DFT results

At the r²SCAN level, anatase-type ZrO₂ in I4₁/amd, No. 141 (-1% biaxial strain in the (001) plane) shows a static εr of 14. As measured, unstrained ZrO2 (phase not stated) has a static permittivity of 25.

At the EAM (force field) level, Co₂Ag₃Cu in P2/m, No. 10 (at 1.5 GPa) shows a volume of 14 A^3/atom.

At the Stillinger-Weber (force field) level, a 2D sheet of MoSSe (+6% biaxial strain in its plane) shows a strain energy of 73.69 meV atom⁻¹ and an avg. in-plane σ2D (tension > 0) of 5.656 N/m.

According to PBE+D3(BJ), ordered Mg₀.₇₅Zn₀.₂₅O in Pm3̄m, No. 221 (+2.4% shear strain between [001] and [110]) has a lowest optical-branch frequency at the BZ center (negative for an imaginary mode) of 182.9 1/cm.

According to GGA-PBEsol, wurtzite AlAs in P63mc (+3% shear strain between [0001] and [11-20]) has a mean distance to the closest neighbouring atom of 2.451 Å, a d_min(Al–first shell) of 2.451 Å and a d_max from Al to its first coordination shell of 2.467 Å.

At the GGA-PBE level, AlB2-type YB₂ (+0.8% biaxial strain in the (0001) plane) shows a volume of 12 A^3/atom. Measurements on unstrained YB2 (P6/mmm) find a volume of 11.98 Å³/atom (diffraction).

At the PBE+U level, GdCr₆Ga₆ in Immm, No. 71 shows a largest on-site spin moment of 6.910 Bohr magnetons.

According to PET-OMat-S (machine-learned potential), GaY₂H₉ in P3̄m1, No. 164 has a lowest optical-branch frequency at the BZ center (negative for an imaginary mode) of -291.1 1/cm.

At the WC level, ZnTe in F4̄3m, No. 216 (+3.6% biaxial strain in the (001) plane, other dimensions held) shows a calculated smallest valence-to-conduction band gap at the same k-point of 0.564 eV. Measurements on unstrained ZnTe (F-43m) find a band gap of 2.26 eV (bulk).

According to rigid-ion Morse (force field), Li₂MnO₂ in P3̄m1, No. 164 (+0.5% uniaxial strain along [0001]) (remark: without LO-TO splitting) has a maximum zone-center phonon frequency (no LO-TO splitting) of 629 1/cm.

According to GFN1-xTB (tight binding), 3C-SiC (-1% biaxial strain in the (001) plane) has a strain energy of 2.493 meV atom⁻¹ and an average of the two in-plane principal stresses (tension taken as positive) of -3.573 GPa.

According to PET-OMat-S+D3(BJ) (machine-learned potential), ordered Ta₀.₅Nb₀.₅P in Imm2, No. 44 (+1% biaxial strain in the (100) plane) has a lowest optical-branch frequency at the BZ center (negative for an imaginary mode) of 161.1 1/cm.

At the PBE+U level, K2MnAs2O7 in P-421m shows a net magnetization of 0.0 Bohr magnetons per atom.

According to MACE-MPA-0+D3(BJ) (machine-learned potential), KYBiTaO6 in P4mm has a volume of 15 A^3/atom.

At the GGA-PBE level, Cu₄In₃Sn in Pmm2, No. 25 (-2.4% uniaxial strain along [001]) shows a volume of 18 A^3/atom.

According to r²SCAN, ZnSnO₂ in P4mm, No. 99 (remark: doubtful: it includes the strain energy of another functional's geometry) has an E_form of -1.3 eV atom⁻¹.

At the PBE+U level, MnCrNiO₄ in Cmcm, No. 63 shows a largest on-site spin moment of 4.580 Bohr magnetons.

According to rigid-ion Morse (force field), Al₂GeSiO₇ in Cm, No. 8 (+0.5% biaxial strain in the (001) plane) has a strain energy of 0.554 meV atom⁻¹ and an average of the two in-plane principal stresses (tension taken as positive) of 1.718 GPa.

At the GGA-PBEsol level, ordered Sr₃Si₀.₅Ge₀.₅O in Imm2, No. 44 shows an E_form of -1.4 eV atom⁻¹.

According to PET-MAD-S 1.6 (machine-learned potential), ordered In₀.₅Al₀.₅BP₂ in R3m, No. 160 has a lowest optical-branch frequency at the BZ center (negative for an imaginary mode) of 55.44 1/cm.

At the GGA-PBEsol level, cubic PbTiO₃ (at 8 GPa) shows a lowest optical-branch frequency at the BZ center (negative for an imaginary mode) of -116.3 1/cm.

According to PBE0, Cu2InGaTe4 in I-4 has a calculated smallest valence-to-conduction band gap at the same k-point of 1.741 eV. In the lab, Cu2InGaTe4 (alloy, I-42d) shows a band gap of 1.27 eV (film, optical absorption).

According to GGA-PBEsol, Pb₂In₂O₅ in Ima2, No. 46 has an electron band mass of 0.41 m₀.

According to MACE-MPA-0 (machine-learned potential), Pb₂HfSnO₆ in P4/mmm, No. 123 has an elastic stiffness constant C44 of 70.69 GPa.